| Compound | Space group | Case | measured | Theory | Remark | Highest zone-center phonon [cm⁻¹] |
|---|---|---|---|---|---|---|
| Sn5SSe3Te | R3m | -0.75% uniaxial strain along [0001] | - | PBEsol | without LO-TO splitting | 200 |
| D019 Fe₃Ga | - | +1.6% [0001] uniaxial strain, lateral dimensions fixed | - | PBEsol | without LO-TO splitting | 297 |
| vanadium rhodium silicide (V₆RhSi) | Pm-3 | - | - | PET-OMat-S (machine-learned potential) | without LO-TO splitting | 330 |
| In2Al5P7 | I-4m2 | - | - | PET-OMat-S+D3(BJ) (machine-learned potential) | without LO-TO splitting | 467 |
| GaSbAs2 | R-3m | - | - | PET-MAD-S 1.6 (machine-learned potential) | without LO-TO splitting | 170 |
| Ni2GeO4 | Fd-3m | -1% biaxial strain in the (001) plane | - | PBEsol | without LO-TO splitting | 684 |
| lead cadmium selenide (PbCd₅Se₆) | R3 | - | - | LDA | without LO-TO splitting | 199 |
| Pb₃SnS₂Se₂ | Cmmm | - | - | optPBE-vdW | without LO-TO splitting | 207 |
| barium calcium ruthenium selenide (Ba₂CaRuSe₆) | I4/m | - | - | SevenNet-l3i5 (machine-learned potential) | without LO-TO splitting | 221 |
| Cr₂Co intermetallic | Fd-3m | - | - | PBEsol | without LO-TO splitting | 346 |
| silver scandium aluminum selenide (AgSc₄AlSe₈) | P-42m | - | - | PBEsol | without LO-TO splitting | 351 |
| PtCoO₂ delafossite | - | - | highest zone-centre phonon = 728 cm⁻¹ (delafossite, A1g, highest of Raman-active modes only, Raman scattering) | vdW-DF2 | without LO-TO splitting | 638 |
| cesium thallium chloride (Cs₂TlCl₃) | Immm | - | - | r2SCAN | without LO-TO splitting | 129 |
| BaLaO₂Cl | P4mm | - | - | r2SCAN | without LO-TO splitting | 394 |
| aluminum antimonide (AlSb) | F-43m | - | highest zone-centre phonon = 319 cm⁻¹ (infrared reststrahlen reflectivity) | PET-OMAD-S (machine-learned potential) | without LO-TO splitting | 310 |
| lanthanum cobalt tin silicide (LaCo₂SnSi) | I4mm | at the lattice parameters of LaCo₂SiGe | - | r2SCAN | without LO-TO splitting | 426 |
| LiLaCoAl₂ intermetallic | P4/mmm | - | - | SevenNet-l3i5 (machine-learned potential) | without LO-TO splitting | 488 |
| Mo₂WRu₃Ni₆ intermetallic | C2/m | - | - | r2SCAN | without LO-TO splitting | 256 |
| ScHfMo₄ intermetallic | F-43m | pressurized to 2.5 GPa | - | HISS | without LO-TO splitting | 324 |
| cadmium mercury zinc telluride (CdHgZn₆Te₈) | P3m1 | - | - | r2SCAN | without LO-TO splitting | 198 |
| KHBr₂ | R-3m | at the lattice parameters of KHCl₂ | - | r2SCAN | without LO-TO splitting | 1085 |
| BaMgAl intermetallic | I4/mmm | uniaxially strained by -2% along [110] | - | HSE06 | without LO-TO splitting | 290 |
| ordered In₀.₅Ga₀.₅Se | P3m1 | sheared by +3% between the [11-20] and [0001] axes | - | rVV10 | without LO-TO splitting | 249 |
| TaMoVCrC₂ | P4mm | - | - | PBEsol | without LO-TO splitting | 716 |
| ordered Rb₀.₇₅K₀.₂₅I | Cmmm | (001) in-plane biaxial strain of -3% | - | r2SCAN | without LO-TO splitting | 118 |
| In₂Ga₃BP₆ | Pmm2 | - | - | PET-MAD-S 1.6 (machine-learned potential) | without LO-TO splitting | 626 |
| F | I4/m | pressurized to 0.5 GPa | - | HSE06+D3(BJ) | without LO-TO splitting | 1099 |
| MgSc₂Ru intermetallic | P4/mmm | - | - | HSE06 | without LO-TO splitting | 304 |
| Ta₄CuNiAl₄ intermetallic | Amm2 | - | - | PBEsol | without LO-TO splitting | 353 |
| ZnCd₃STe₃ | R3m | - | - | r2SCAN | without LO-TO splitting | 269 |
| indium aluminum nitride (InAl₅N₆) | R3 | - | - | PBEsol | without LO-TO splitting | 737 |
| Al₂GaB₂P₅ | Cm | uniaxially strained by +1.5% along [010] | - | PET-OMAD-S (machine-learned potential) | without LO-TO splitting | 685 |